DFT results

Q: What does revTPSS give for Ge4SeTe3 (Cmmm) (remark: doubtful: it includes the strain energy of another functional's geometry)?
A: The formation energy is -0.13 eV/atom.

Q: What does r2SCAN+D3(BJ)-ATM give for ScIr2AuB2 (Cmmm)?
A: The formation energy is -0.36 eV/atom.

Task: estimate the RPA@r2SCAN result for RbICl2 (R-3m).
Answer: formation energy -1.30 eV/atom
Measurements on RbICl2 (Pnma) find a formation enthalpy of -491.3 kJ/mol (powder, reaction calorimetry with aqueous silver nitrate).

Task: estimate the MACE-MPA-0 (machine-learned potential) result for RbNaPH (P3m1).
Answer: formation energy -0.36 eV/atom

Task: estimate the HSE06 hybrid DFT result for BaMg2AsSb (P3m1) (remark: doubtful: it includes the strain energy of another functional's geometry).
Answer: formation energy -1.00 eV/atom

Q: What does DFT (PBEsol) give for Ta2Nb3V (R-3m)?
A: The formation energy is 0.09 eV/atom.

Task: estimate the DFT (PBEsol) result for Mo2CuRh (I4/mmm).
Answer: formation energy 0.07 eV/atom

Q: What does SCAN+rVV10 give for Al2Se5 (C2/m)?
A: The formation energy is -0.67 eV/atom.